Compound & Symmetry & Case & Functional & Remark & Result & experiment \\
\hline
LiCuBr₂ & Pmn2₁ & constrained to the LiCuCl₂ lattice & DFT (PBEsol) & - & average nearest-neighbor distance ⟨dNN⟩ 2.382 Å; average distance from the Br site to its 4 nearest neighbors 2.482 Å & - \\
LiH₂OCl & Cmcm & - & HSE06 hybrid DFT & - & calculated Eg^dir 6.819 eV & - \\
ordered W₀.₈Mo₀.₂N & Cm & P = 12 GPa & revPBE & - & calculated band gap 0.0 eV & - \\
ordered Hg₀.₂₅Zn₀.₇₅Te & P3m1 & - & DFT (PBE) & - & Hill shear modulus 18.46 GPa; Young's modulus (Voigt–Reuss–Hill average) 48.02 GPa; elastic constant C11 65.23 GPa; elastic constant C12 29.25 GPa; elastic constant C13 22.59 GPa & - \\
AsMnSe3 & C2/m & - & HSE06 hybrid DFT & - & magnetization M 0.0 Bohr magnetons per atom & - \\
MnP-type NiSi & Pnma & - & AM05 & doubtful: it includes the strain energy of another functional's geometry & formation energy -0.6 eV atom⁻¹ & formation enthalpy = -20.5 kcal/mol (298 K) \\
delta-TiN & - & -3.6% [111] uniaxial strain & DFT (PBE) & - & unit cell dimension a 4.225 Å; ρ 5.457 g/cm^3; average nearest-neighbor distance ⟨dNN⟩ 2.113 Å; minimum first-shell distance around Ti 2.113 Å; largest Ti–ligand distance in the first coordination shell 2.113 Å; average Poisson strain 0.977 % & unstrained TiN (Fm-3m): a = 4.241 Å (powder); unstrained TiN (face-centred cubic, Fm-3m): density = 5.43 g/cm³ \\
SiGe3 & R3m & - & DFT-LDA & - & calculated band gap 0.4 eV & - \\